Within HSE06 with spin-orbit coupling, orthorhombic ZnSiN2 (Pna21) (on the r2SCAN structure) is found to have a theoretical Eg (direct) of 5.17 eV. empressite (AgTe) was studied in r²SCAN, corrected for spin-orbit coupling, where its theoretical Eg (direct) equals 0.49 eV. As measured, it has a band gap of 0.73 eV (orthorhombic). Within PBE+D3, Mn3Sm2Sb4S12 (No. 12) (remark: D3 may have made this false; 4f levels left out) is found to have a theoretical Eg (direct) of 0.81 eV. When it is measured, the optical gap is 1.5 eV. defect stannite In2HgTe4 (on the r2SCAN+rVV10 structure) was studied in r²SCAN0, where its theoretical Eg (direct) equals 2.01 eV. Experiment gives it a band gap of 0.9 eV (defect stannite, single crystal, 300 K, direct, E perpendicular to c, electroreflectance). Mo4Y2O15 (No. 14) (on the r2SCAN structure) was studied in r²SCANh, where its theoretical Eg (direct) equals 4.64 eV. Ba4Ge3S9Cl2 (No. 173) was studied in B3LYP, where its theoretical Eg (direct) equals 4.02 eV. Measurements on it find a band gap of 2.91 eV (hexagonal). Bi2Cs3Br9 perovskite (on the r2SCAN+rVV10 structure) was studied in evGW0, where its theoretical Eg (direct) equals 4.31 eV. In experiments on it, the optical gap is 2.58 eV (layered vacancy-ordered triple perovskite, powder, 300 K, diffuse reflectance). layered perovskite Ti2La2O7 (No. 4) was studied in r²SCANh, where its theoretical Eg (direct) equals 4.24 eV. Measurements on it find a band gap of 4.05 eV (layered perovskite, powder, UV-Vis diffuse reflectance).